Compound; Symmetry; Case; Method; Remark; Calculated E_gap [eV]; observed
layered Cs₃Sb₂I₉; -; -; B3LYP; -; 2.7; band gap 2.05 eV (layered perovskite)
RuIn₃; P4₂/mnm; r2SCAN-optimized structure; CAM-B3LYP; -; 2.7; -
BaGd₂CuO₅; Pnma; -; revPBE; -; 0.8; -
Na2CdSnS4; C2; on the r2SCAN+rVV10 structure; r2SCAN0; -; 3.9; -
K2CrO4; Pnma; -; vdW-DF3-opt2; -; 2.9; -
InSb-I; -; -; vdW-DF-cx; -; 0.0; band gap 0.17 eV (ZnS type, 298 K)
olivine-type LiMgPO₄; -; -; r2SCANh; -; 7.5; -
TbN; Fm-3m; -; DFT (LDA); 4f levels left out; 0.0; -
chalcopyrite AgAlSe₂; -; r2SCAN-optimized structure; G0W0 from r2SCAN; -; 2.6; band gap 2.7 eV (powder, diffuse reflectance)
Mo₂S₃; P2₁/m; -; rev-vdW-DF2; -; 0.0; -
rock salt CaSe; Fm3̄m; -; HSE06+D3; -; 2.9; band gap 3.85 eV (NaCl type, single crystal, 2 K, indirect, X conduction band to Γ valence band)
zinc blende HgSe; F4̄3m; at the r2SCAN+rVV10 geometry; mTASK; -; 0.0; band gap 0.0 eV (zero-gap material)
alpha-V₂O₅; Pmmn; at the r2SCAN+rVV10 geometry; DD-RSH-CAM; -; 4.5; optical gap 2.3 eV (orthorhombic layered (Pmmn), single crystal, 300 K, transmission EELS)
LiCa₃OsO₆; R3̄c; -; r2SCANh; -; 2.5; -
KEuSiS₄; P2₁; -; HSEsol; -; 1.1; band gap 1.72 eV
monazite-type SrSeO₄; -; -; DFT-HSE06; -; 6.1; -
Re₂O₇; P2₁2₁2₁; -; B3LYP; it relaxed far from the starting structure; 4.6; -
Ba2GdInTe5; Cmc21; -; DFT-HSE06; -; 1.4; -
LaCuOS; P4/nmm; on the r2SCAN structure; LC-ωPBE; -; 7.7; band gap 3.14 eV (tetragonal, direct)
chalcopyrite CuInS₂; I4̄2d; -; DFT-PBEsol; -; 0.0; band gap 1.53 eV (chalcopyrite, single crystal, 300 K, spectroscopic ellipsometry)
post-perovskite CaPtO₃; -; -; HSE06, corrected for spin-orbit coupling; -; 3.2; -
Cs₂SnI₆; Fm3̄m; -; HSEsol; -; 0.9; -
cubic GaSb; -; at the r2SCAN+rVV10 geometry; DD-r2SCANH with spin-orbit coupling; -; 0.6; band gap 0.68 eV (300 K)
CaIrO₃; Cmcm; -; DFT-PBEsol; -; 0.0; band gap 0.34 eV (post-perovskite, resistivity)